ScReNi4 in F-43m, No. 216 by r²SCAN+rVV10 → magnetic moment 0.66 μB/atom
LaCoSi in P4/nmm, No. 129 by r²SCAN+SOC → magnetic moment 0.11 μB/atom
WMoNiAl in F-43m, on the lattice of TaMoNiAl by LDA → magnetic moment 0.00 μB/atom
Fe3CoNi in Cmcm by PBEsol+SOC → magnetic moment 1.94 μB/atom
CoMnO3 in R3, No. 146, fixed CoNbO3 cell by r2SCAN → magnetic moment 0.60 μB/atom [experimental value: unstrained CoMnO3 (ilmenite, R-3): saturation moment per atom = 0.144 μB (extrapolated to 0 K and infinite field)]
Co3Si in Pm-3m, No. 221 by PBEsol → magnetic moment 0.28 μB/atom
NbVMn2 in Fm-3m, on the lattice of NbVMo2 by r²SCAN+rVV10 (remark: doubtful: the run may have ended in a false, metastable or unconverged electronic or spin state) → magnetic moment 1.69 μB/atom
Sr2Fe3O5 in Cmmm, No. 65, fixed Sr2Cu3O5 cell by PBEsol+U → magnetic moment 1.19 μB/atom
Mg3Zn3Y4Mn2 in I4/mmm, No. 139 by LDA → magnetic moment 0.58 μB/atom
MoAu6Zn in P4/mmm by r²SCAN+rVV10 → magnetic moment 0.45 μB/atom
Mn3Mo in Immm, -1.6% biaxial strain in the (001) plane by optB86b-vdW → magnetic moment 0.77 μB/atom
YMn2Ga2 in I4/mmm, No. 139 by BEEF-vdW (remark: not the ground state) → magnetic moment 1.02 μB/atom
Sc2CoIn in P4/mmm, No. 123, biaxially strained by -0.5% in the (100) plane by HISS → magnetic moment 0.30 μB/atom
B35 iron monogermanide by PBEsol → magnetic moment 0.64 μB/atom [experimental value: FeGe (cubic B20, P213): saturation moment per atom = 0.5 μB]
Mo3PtSe8 in R-3, No. 148 by PBEsol → magnetic moment 0.31 μB/atom
CoMn3Ni4 in P4/mmm by PBEsol (remark: not the ground state) → magnetic moment 0.96 μB/atom
Fe5Ga in Cmmm, +1.6% biaxial strain in the (001) plane by r²SCAN+rVV10 → magnetic moment 2.19 μB/atom
Fe2NiPd in Cmmm, No. 65 by PBEsol+SOC → magnetic moment 1.60 μB/atom
Ce3AlN in Pm-3m, No. 221 by r2SCAN → magnetic moment 0.57 μB/atom
ErFe2Si2 in I4/mmm, No. 139, biaxially strained by +1% in the (001) plane by PBEsol → magnetic moment 0.64 μB/atom
YMn2Si2 in I4/mmm, No. 139, fixed ScMn2Si2 cell by LDA → magnetic moment 0.61 μB/atom
BaFeO3 in Pm-3m, No. 221 by PBEsol+SOC → magnetic moment 0.69 μB/atom [experimental value: saturation moment per atom = 0.7 μB (cubic perovskite, powder, in a saturating field, magnetisation)]
VPdGa in P-62m by PBEsol → magnetic moment 0.06 μB/atom
W3Fe in Cmmm, No. 65 by HISS → magnetic moment 0.61 μB/atom